Simulation summary

compound; symmetry; system; functional; result; experiment
TaSbO₅; #6; [010] axis strained uniaxially by +3.6%; PBE; "a-axis lattice constant 3.885 Å; lattice parameter b 4.002 Å; c-axis lattice parameter 6.851 Å; volumetric mass density 6.222 g/cm^3; average nearest-neighbor distance 1.964 Å; shortest Sb nearest-neighbour distance 1.959 Å"; -
SiC; #160; P = 9 GPa; PBEsol; "a-axis lattice constant 2.811 Å; c-axis lattice parameter 34.97 Å; volumetric mass density 3.338 g/cm^3; average nearest-neighbor distance 1.785 Å; shortest C nearest-neighbour distance 1.505 Å; longest C–neighbour distance in the first coordination sphere 1.874 Å"; SiC (2H wurtzite, P63mc) at ambient pressure: density = 3.2 g/cm³ (single crystal, X-ray density, X-ray diffraction)
Ni₅Te₈; #164; (112̄0) in-plane biaxial strain of +0.8%; PBE; "a-axis lattice constant 7.883 Å; c-axis lattice parameter 5.381 Å; volumetric mass density 7.589 g/cm^3; average nearest-neighbor distance 2.616 Å; shortest Te nearest-neighbour distance 2.609 Å; longest Te–neighbour distance in the first coordination sphere 2.673 Å"; -
Ag₂InGaTe₄; #40; (001) in-plane biaxial strain of -1%; PBE; "a-axis lattice constant 9.054 Å; lattice parameter b 9.026 Å; c-axis lattice parameter 13.09 Å; volumetric mass density 5.656 g/cm^3; average nearest-neighbor distance 2.723 Å; shortest Te nearest-neighbour distance 2.686 Å"; -
In2Ga2SSe3; P3m1; +1.5% biaxial strain in the (0001) plane; PBE+D3(BJ); "a-axis lattice constant 3.911 Å; c-axis lattice parameter 16.13 Å; volumetric mass density 4.957 g/cm^3; average nearest-neighbor distance 2.552 Å; shortest S nearest-neighbour distance 2.540 Å; longest S–neighbour distance in the first coordination sphere 2.540 Å"; -
CuWO₄; #2; (010) in-plane biaxial strain of -1.5%; PBE; "a-axis lattice constant 4.780 Å; lattice parameter b 4.987 Å; c-axis lattice parameter 5.963 Å; volumetric mass density 7.411 g/cm^3; average nearest-neighbor distance 1.865 Å; shortest Cu nearest-neighbour distance 1.947 Å"; "CuWO4 (triclinic cuproscheelite, P-1): a = 4.709, b = 5.845, c = 4.884 Å (powder x-ray diffraction, on the paper's own axes); unstrained CuWO4 (P-1): density = 7.5 g/cm³ (298 K)"
Ru₂CoNiSi₈; #8; [010] axis strained uniaxially by -1%; PBEsol; "a-axis lattice constant 12.47 Å; lattice parameter b 3.726 Å; c-axis lattice parameter 7.018 Å; volumetric mass density 5.564 g/cm^3; average nearest-neighbor distance 2.311 Å; shortest Si nearest-neighbour distance 2.256 Å"; -
L12 Fe₃Pd; -; -; PBE; "a-axis lattice constant 3.727 Å; volumetric mass density 8.784 g/cm^3; average nearest-neighbor distance 2.636 Å"; a = 3.818 Å (diffraction)